Computed values

At the hybrid DFT (HSE06) level, TiNbAl4 (F-43m) shows a calculated Eg of 0.00 eV.
At the MACE-MPA-0 (machine-learned potential) level, BaLuO6I (P312) (+3% biaxial strain in the (0001) plane, other dimensions held) shows a lowest Γ-point phonon frequency excluding acoustic modes (imaginary reported as negative) of 71.54 1/cm.
At the r2SCAN+D4 level, In2Al5P7 (I-4m2) (remark: doubtful: it includes the strain energy of another functional's geometry) shows a ΔEf of -0.61 eV/atom.
At the MS1 level, HfSi5C4Ge2 (P3m1) shows a volume per atom of 14.1 Å³/atom.
Measurements on CaSiO3 (P-1) find a volume of 12.56 Å³/atom (diffraction). According to DFT-PBEsol, CaSiO3 (calcium metasilicate) (Imma) has a volume per atom of 9.1 Å³/atom.
At the DFT (r2SCAN) level, ScIr2RhB2 (Cmmm) shows an a-axis lattice constant of 5.412 Å, a unit cell dimension b of 9.296 Å, a length of lattice vector c of 3.043 Å, a ρ_calc of 12.02 g/cm3 and an average nearest-neighbour interatomic distance of 2.318 Å.
According to LDA (VWN), AuB (I4/mmm) (on the lattice of PtB) has a density of states within about 0.2 eV of the Fermi energy of 0.410 states/eV per atom and a mean Fermi speed of 7.155 10⁵ m/s.
At the SOGGA level, Sc4In2C (I4/mmm) shows a volume per atom of 20.7 Å³/atom.
According to DFT (r2SCAN), LuWO4 (Cmmm) (remark: without LO-TO splitting) has a highest phonon wavenumber at q = 0 (without LO–TO splitting) of 819 1/cm.
According to MACE-MPA-0 (machine-learned potential), Pb4ZnS3Se2 (R3m) has a lowest Γ-point phonon frequency excluding acoustic modes (imaginary reported as negative) of -42.92 1/cm.
In the lab, unstrained BaZrO3 (cubic perovskite, Pm-3m) shows a highest zone-centre phonon of 516 cm⁻¹ (single crystal, infrared reflectivity with Kramers-Kronig analysis). According to DFT-PBEsol, cubic perovskite BZO (+1.5% shear strain between [110] and [001]) (remark: without LO-TO splitting) has a highest phonon wavenumber at q = 0 (without LO–TO splitting) of 507 1/cm.
According to DFT-PBEsol, SrAu3Ag2 (P6/mmm) has a lowest Γ-point phonon frequency excluding acoustic modes (imaginary reported as negative) of 24.63 1/cm, a ρab (phonon-limited, 300 K) of 16.11 μΩ cm, a c-axis ρe-ph at 300 K of 7.199 μΩ cm, an electron-phonon coupling constant λ of 0.313 and an average distance an electron travels between collisions at 300 K of 12.73 nm.
At the hybrid DFT (HSE06) level, Rb2AgIrCl6 (I4/m) shows a volume per atom of 26.3 Å³/atom.
At the PET-OMAD-S (machine-learned potential) level, InGa2Al3P6 (P3m1) shows a B0 of 78 GPa.
At the Stillinger-Weber (force field) level, ordered HgS0.25Te0.75 (Cm) shows a Debye temperature from elastic wave velocities of 147.0 K.
At the HSEsol level, TiCu4Al (Cmmm) shows a volume per atom of 12.5 Å³/atom.
According to optB88-vdW, ZnSiSb2 (I-42d) (-0.5% biaxial strain in the (100) plane) has a volume per atom of 28.2 Å³/atom.
According to DFT (r2SCAN), cubic sodium antimonide (Fm-3m) (+0.5% uniaxial strain along [001]) has an elastic strain energy of 0.002 meV per atom and a uniaxial stress (+ tensile, − compressive) of 0.001 GPa.
At the DFT-PBEsol level, Nb7Cr (Cmmm) shows a Debye temperature from elastic wave velocities of 206.6 K.
According to PET-OMat-S (machine-learned potential), WTi3N4 (Cmm2) has a B0 of 293 GPa.
According to DFT-PBEsol, NbTi2C2N (Amm2) has a ρ_calc of 5.964 g/cm3, an average nearest-neighbour interatomic distance of 2.192 Å, an a-axis lattice constant of 2.741 Å, a unit cell dimension b of 8.933 Å, a length of lattice vector c of 5.155 Å and an average nearest-neighbor distance at the 6-coordinate Ti site of 2.198 Å.
When unstrained Au (Fm-3m) is measured, the plasma energy is 9 eV (Drude, interband term separate), the plasma energy is 9.1 eV (Drude model parameter) and the plasma energy is 8.9 eV (Drude fit with constant interband permittivity). At the r2SCAN+rVV10 level, Au (gold) (Fm-3m) (-3% biaxial strain in the (111) plane) shows a density of states within about 0.2 eV of the Fermi energy of 0.266 states/eV per atom, a mean Fermi speed of 14.41 10⁵ m/s, an unscreened plasma energy averaged over polarisation directions of 9.266 eV, a bare in-plane plasma frequency ωp,ab of 9.366 eV, a c-axis Drude plasma frequency of 9.062 eV and a direction-averaged ρλ of 8.350 10⁻¹⁶ Ω m².
At the DFT (LDA) level, SrZnW2O8 (I-4) (remark: doubtful: it includes the strain energy of another functional's geometry) shows a ΔEf of -2.46 eV/atom.
At the hybrid DFT (HSE06) level, YRhSi (P4/nmm) shows a density of states within about 0.4 eV of the Fermi energy of 0.390 states/eV per atom.
At the DFT-PBEsol level, NiAuAgIn2 (P3m1) shows a B0 of 105 GPa.
According to hybrid DFT (HSE06), BaHfP2 (C2/m) has a volume per atom of 24.5 Å³/atom.
Experiment gives SiSe2 (phase not stated) a band gap of 2.4 eV. At the DFT (r2SCAN) level, SiSe2 (silicon diselenide) (I-42d) shows a calculated Eg of 2.85 eV.
According to N12, In4GaP2Sb3 (R3m) (+2.4% biaxial strain in the (0001) plane) has a lowest Γ-point phonon frequency excluding acoustic modes (imaginary reported as negative) of 28.80 1/cm.
At the PET-OMat-S (machine-learned potential) level, BeZnGe2N4 (I-4) (at 3 GPa) shows a volume per atom of 10.4 Å³/atom.
According to HISS, V3IrGeSi3 (R3) has a density of states within about 0.2 eV of the Fermi energy of 0.169 states/eV per atom.
At the DFT-PBEsol level, KHBrI (Pm) shows a calculated direct gap Eg,dir of 3.896 eV.
According to DFT-PBEsol, SrMg2PtZn (I4mm) has a lowest Γ-point phonon frequency excluding acoustic modes (imaginary reported as negative) of 82.63 1/cm, a ρab (phonon-limited, 300 K) of 15.00 μΩ cm, a c-axis ρe-ph at 300 K of 13.32 μΩ cm, an electron-phonon coupling constant λ of 0.328 and an average distance an electron travels between collisions at 300 K of 10.79 nm.